DFT-PBEsol gives trigonal MgCdSeTe (P3m1, trigonal) a V/N of 30.5 Å3/atom.

DFT-PBEsol predicts that cubic Cu7Ge (Fm-3m, cubic) has a V/N of 11.8 Å3/atom.

PET-OMat-S (machine-learned potential) predicts that Cr2B (I4/mcm) has a V/N of 9.4 Å3/atom. Measurements on it find a volume of 9.67 Å³/atom (diffraction).

DFT-PBEsol predicts that hexagonal FeNi7 (P-6m2, hexagonal) has a V/N of 10.5 Å3/atom.

MACE-MPA-0 (machine-learned potential) predicts that L12-ordered Fe3Pt (+1% equibiaxial strain in (111)) has a V/N of 13.2 Å3/atom. Measurements on unstrained Fe3Pt (Pm-3m) find a volume of 12.97 Å³/atom (diffraction).

DFT-PBEsol gives tetragonal YAlO2S (P4mm, tetragonal) a V/N of 14.4 Å3/atom.

DFT-HSE06 predicts that Sc5HfMn4 (P4/mmm) has a V/N of 21.4 Å3/atom.

DFT-r2SCAN predicts that cubic LuB12 (Fm-3m, cubic) has a V/N of 7.9 Å3/atom.

PET-OMat-S (machine-learned potential) gives hexagonal RbTiBr3 (P63/mmc, hexagonal) (-1.6% equibiaxial strain in (11-20)) a V/N of 31.0 Å3/atom.

PET-OMat-S+D3(BJ) (machine-learned potential) predicts that cubic SiH4 (I-43m, cubic) has a V/N of 12.5 Å3/atom.

PET-OMat-S (machine-learned potential) predicts that orthorhombic TaVAl6 (Cmmm, orthorhombic) has a V/N of 15.4 Å3/atom.

DFT-r2SCAN predicts that tetragonal La3Mg4Lu (P4/mmm, tetragonal) has a V/N of 29.9 Å3/atom.

DFT-HSE06 predicts that tetragonal MgSc2Co (P4/mmm, tetragonal) has a V/N of 20.2 Å3/atom.

EAM (force field) gives monoclinic CoCu2Al4 (C2/m, monoclinic) (+3% equibiaxial strain in (001)) (remark: doubtful: it relaxed to a cell whose proportions differ from the given one's by over 8%) a V/N of 14.9 Å3/atom.

PET-MAD-S 1.6 (machine-learned potential) predicts that trigonal RbLiGeF6 (P312, trigonal) has a V/N of 15.4 Å3/atom.

DFT-HSE06 gives tetragonal CaGeTe2 (P4/mmm, tetragonal) a V/N of 29.7 Å3/atom.

DFT-r2SCAN gives cubic In2MnZnF6 (Fm-3m, cubic) (under uniaxial strain of -3% in the [110] direction) a V/N of 14.4 Å3/atom.

CHGNet 0.3.0 (machine-learned potential) predicts that rhombohedral Co3PtCu (R3m, rhombohedral) (at 2.5 GPa) has a V/N of 12.2 Å3/atom.

SevenNet-l3i5 (machine-learned potential) predicts that monoclinic Sc8Pt4Cu2ZnCd (P2/m, monoclinic) (-1.6% equibiaxial strain in (001)) has a V/N of 18.0 Å3/atom.

PET-OMat-S (machine-learned potential) gives B19 TiAu martensite a V/N of 17.1 Å3/atom. In experiments on TiAu (Pm-3m), the volume is 17.23 Å³/atom (diffraction).

MACE-MPA-0 (machine-learned potential) predicts that trigonal LaBiAl2O6 (P-3m1, trigonal) has a V/N of 13.4 Å3/atom.

SevenNet-0 (machine-learned potential) gives tetragonal TiNiCo6 (I4/mmm, tetragonal) a V/N of 11.3 Å3/atom.

DFT-PBEsol predicts that tetragonal Ta4Ir5P5 (I-4, tetragonal) (at 4 GPa) has a V/N of 17.3 Å3/atom.

DFT (LDA) gives θ-Al2Cu (under uniaxial strain of -1.5% in the [100] direction) a V/N of 13.9 Å3/atom. When unstrained Al2Cu (I4/mcm) is measured, the volume is 14.96 Å³/atom (diffraction).

rVV10 gives trigonal TiNb3S4Se4 (P3m1, trigonal) a V/N of 21.6 Å3/atom.

MACE-MPA-0 (machine-learned potential) predicts that VTi2Si2C5 (P3m1) (+3% biaxial strain in the (11-20) plane) has a V/N of 12.2 Å3/atom.

PET-OMat-S (machine-learned potential) predicts that orthorhombic MnFe2PdNi2 (Pmmm, orthorhombic) has a V/N of 11.6 Å3/atom.

DFT-HSE06 predicts that rhombohedral TiBi2AlO6 (R3, rhombohedral) has a V/N of 11.8 Å3/atom.

DFT-r2SCAN gives Hf6AlGaN2 (Amm2) (+1.6% uniaxial strain along [001]) a V/N of 16.5 Å3/atom.

DFT-PBEsol gives trigonal Co2NiAg3 (P3m1, trigonal) (-1% equibiaxial strain in (0001)) a V/N of 13.5 Å3/atom.

DFT (LDA) predicts that rhombohedral S (R-3m, rhombohedral) (at 1.5 GPa) has a V/N of 18.6 Å3/atom. Measurements on S (Fddd) at ambient pressure find a volume of 25.76 Å³/atom (298 K, diffraction).

rVV10 gives monoclinic C4H4N8 (P21/c, monoclinic) (at 1.5 GPa) a V/N of 9.4 Å3/atom. Measurements on C4H4N8 (P21/c) at ambient pressure find a volume of 10.52 Å³/atom (293 K, diffraction).